We ran HSEsol on boron carbide (Cm, No. 8) and found that its calculated minimum direct band gap is 4.08 eV. Experimentally, B4C (R-3m) has a band gap of 2.09 eV (boron carbide, exact stoichiometry not stated; later revised value).

When B2 ScAg is calculated with vdW-DF2, the enthalpy of formation is -0.3 eV atom⁻¹. Experiment gives it a formation enthalpy of -52.5 kJ/mol.

When InCl3 (C2/m) is calculated with BEEF-vdW, the lattice parameter along the a axis is 6.589 Å, the b-axis lattice constant is 11.395 Å, the unit-cell parameter c is 6.605 Å and the interaxial angle β is 109.16 degrees. When it is measured, a = 6.415, b = 11.09, c = 6.292 Å (229.99 K, X-ray diffraction, on the paper's own axes).

When barium orthotitanate (P2$_{1}$/c, No. 14) is calculated with DFT (r2SCAN), the atomic volume is 18 Å^3/atom. Experiment gives it a volume of 17.65 Å³/atom (diffraction).

We ran PBE0 on chalcopyrite lithium gallium telluride and found that its calculated bandgap energy is 3.2 eV. Experimentally, LiGaTe2 (I-42d) has a band gap of 2.41 eV.

When CuSiO$_{3}$·H$_{2}$O dioptase is calculated with r²SCAN+D3, the elastic stiffness constant C$_{33}$ is 177 GPa, the elastic stiffness constant C$_{44}$ is 43.7 GPa and the elastic stiffness constant C$_{66}$ is 42.7 GPa.

When CuN3 (I41/a) is calculated with r²SCAN0, the ion-clamped dielectric constant is 3.80.

We ran DD-RSH-CAM with spin-orbit coupling on Mg2GeSe4 (Pnma) (on the r2SCAN structure) and found that its calculated minimum direct band gap is 2.98 eV. As measured, it has a band gap of 2.02 eV (orthorhombic, single crystal).

We ran hybrid DFT (HSE06) on hauerite (MnS2) (Pa-3) and found that its G (polycrystalline average) is 36.7 GPa, its E (polycrystalline average) is 92.8 GPa, its Poisson's ratio of a randomly oriented polycrystal is 0.266, its elastic stiffness constant C$_{11}$ is 118 GPa, its elastic stiffness constant C$_{12}$ is 40.2 GPa and its elastic stiffness constant C$_{13}$ is 40.2 GPa.

We ran vdW-DF2 on Fe3Al2Si4 (Cmcm) and found that its enthalpy of formation is -0.2 eV atom⁻¹.

We ran DFT (LDA) on cubic magnesium germanide and found that its P-wave velocity is 6.08 km s⁻¹, its shear wave velocity is 3.83 km s⁻¹ and its Debye temperature T$_{D}$ is 457 K. Experiment gives it a Debye temperature of 492 K (from elastic constants measured by sound velocities at 80-300 K).

We ran RPBE on GdRh$_{2}$Si$_{2}$ (I4/mmm, No. 139) and found that its atomic volume is 17 Å^3/atom.